DFT results

When Cu1 S2 [#166] is calculated with r²SCAN+rVV10, the volume per atom is 16.2 Å^3/atom. In the lab, Cu1 S2 (P21) shows a volume of 15.46 Å³/atom (293 K, diffraction). We ran SevenNet-l3i5 (machine-learned potential) on Ir7 Ti5 [#164] and found that its volume per atom is 15.9 Å^3/atom.